Calculated properties

According to HSE06, the neutral point defect V_Ca in CaMoSiO5 (C2/c) (32-atom cell) has a calculated maximum gap around the Fermi energy of 1.805 eV, a calculated E_LUMO − E_HOMO of 0.549 eV and a maximum atom-resolved spin moment of 0.970 μB.
At the HISS level, the (11-20) surface of CdHgZn3Te5 (R3m) (6.6 Å film) shows a VBM depth below vacuum of 5.90 eV.
According to HSE06, ULa2O6 (P-3m1) has a calculated bandgap energy of 3.25 eV.
At the WC level, a (100)-cut slab of Sc2Al3Ge2 (about 10 Å thick (on the ordered crystal's own axes)) shows a WF of 4.00 eV.
At the PBEsol level, the (10-10) surface of Zr3Mn3Ge2Si (P-62m) (11.3 Å film) shows a WF of 3.65 eV.
According to r²SCAN, the (001) surface of Mg4CuIn (C2/c) (9.9 Å film) has a near-Fermi-level density of states (DOS, window half-width ≈ 0.2 eV) of 0.399 states/eV per atom.
According to r²SCAN+D3(BJ), a sheet of MgZnBi (C2/m) (1 layer) has a near-Fermi-level density of states (DOS, window half-width ≈ 0.2 eV) of 0.170 states/eV per atom.
According to rMS-RPBEl, Ag3AuSn4 (Cmce) has a calculated bandgap energy of 0.00 eV.
At the PBEsol level, a neutral Pt vacancy in ZrIr2Pt (P4/mmm) (32-atom cell, from the pure elements) shows an energy of formation of 3.56 eV.
At the HSE06 level, the (100) surface of HfTi2Al2 (P4/mbm) (3.7 Å film) shows a near-Fermi-level density of states (DOS, window half-width ≈ 0.2 eV) of 0.856 states/eV per atom.
At the r²SCAN level, the neutral point defect H_i in SrPd2Ga (P63/mmc) (32-atom cell) shows a maximum host-atom displacement of 0.210 angstrom.
According to r²SCAN, AuInSb (P3m1) has a near-Fermi-level density of states (DOS, window half-width ≈ 0.2 eV) of 0.514 states/eV per atom and an avg. Fermi velocity vF of 10.05 10⁵ m/s.
According to PBEsol, the (010) surface of La2Se3 (P21/m) (10.6 Å film) has a VBM depth below vacuum of 5.48 eV.
At the r²SCAN level, the point defect Sb_Sn in Pt7Sn (Fm-3m) (1 in 4) shows a near-Fermi-level density of states (DOS, window half-width ≈ 0.4 eV) of 0.933 states/eV per atom.
At the OFR2 level, the neutral point defect Zn_As (5-fold site) in Ba2Pd4ZnAs3 (P-4m2) (30-atom cell) shows a near-Fermi-level density of states (DOS, window half-width ≈ 0.4 eV) of 0.457 states/eV per atom.
At the r²SCAN level, the neutral point defect V_Au (4-fold site) in La2AgAu3Sn4 (P-4m2) (30-atom cell) shows a near-Fermi-level density of states (DOS, window half-width ≈ 0.4 eV) of 0.393 states/eV per atom.
At the PBEsol level, the (11-20) surface of KIrS2 (P-3m1) (14.7 Å film) shows a calculated direct band gap of 0.491 eV.
At the MACE-MPA-0 (machine-learned potential) level, HfZrI3BrCl2 (P1) (remark: doubtful: it includes the strain energy of another functional's geometry) shows a ΔHf of -1.42 eV per atom.
According to r²SCAN+D3(BJ), an isolated sheet of TaSn3SSe7 (Pm) (1 layer) has an energy of cleavage of 0.31 J/m^2.
According to r²SCAN, a neutral Li interstitial in Ga2NP (Cm) (24-atom cell, from the pure elements) has an energy of formation of 0.53 eV.
According to M06-2X, Cs2MgCdAs2 (P-4m2) has a calculated bandgap energy of 3.06 eV.
According to HSE06, Rb3KCu2P2 (Pm) has a calculated maximum gap around the Fermi energy of 1.869 eV and a calculated E_LUMO − E_HOMO of 1.869 eV.
At the N12 level, cobalt pyroborate (Co2B2O5) (P-1) shows a calculated E_LUMO − E_HOMO of 0.000 eV.
Experiment gives undoped LaZrNO2 (Pnma) a band gap of 2.8 eV. At the DD-PBE0 level, the neutral point defect N_i in LaZrNO2 (Pnma) (40-atom cell) shows a calculated maximum gap around the Fermi energy of 2.047 eV, a calculated E_LUMO − E_HOMO of 2.047 eV, a total magnetization of the cell of 1 μB and a maximum atom-resolved spin moment of 0.222 μB.
According to HSE06, the point defect Ge_Si in MgNiSi (I4/mmm) (1 in 10) (remark: doubtful: it includes the strain energy of another functional's geometry) has a substitution energy E_sub of 0.12 eV.
At the r²SCAN level, the (110) surface of Ba4PtAg2 (C2/m) (9.0 Å film) shows a calculated bandgap energy of 0.00 eV.
According to r²SCAN, the point defect In_Zn (next to 3 Hf, 8 Ni and 3 Zn) in HfNi3Zn2 (P-3m1) (1 in 12) has a lattice parameter a of 4.195 angstrom, a unit cell dimension c of 10.35 angstrom, an average distance from the impurity site to the 14 nearest atoms of 2.776 angstrom and a per-atom volume change ΔV/V0 of 1.506 %.
According to HSE06+D3(BJ), the point defect Cl_Se in Hf2TaS4Se2 (P-1) (1 in 8) has a substitution energy E_sub of -0.85 eV.
According to PBEsol, the (110) surface of In2HfCl2Br4 (C2/m) (11.7 Å film) has a conduction band minimum below the vacuum level of 3.75 eV.
At the r²SCAN level, the (110) surface of LaNb2O6 (C2/m) (3.7 Å film) shows a ⟨dNN⟩ of 1.932 angstrom, a distance between the top and bottom atomic planes of the slab of 2.379 angstrom and a smallest interatomic separation of 1.842 angstrom.
According to HSE06, a neutral H interstitial in LaPdGa (P-6m2) (36-atom cell) has a near-Fermi-level density of states (DOS, window half-width ≈ 0.4 eV) of 0.598 states/eV per atom.
According to BLYP, the neutral point defect O_i in BaIr2O6 (P-31m) (27-atom cell, from the pure elements) (remark: doubtful: it includes the strain energy of another functional's geometry) has an energy of formation of 1.16 eV.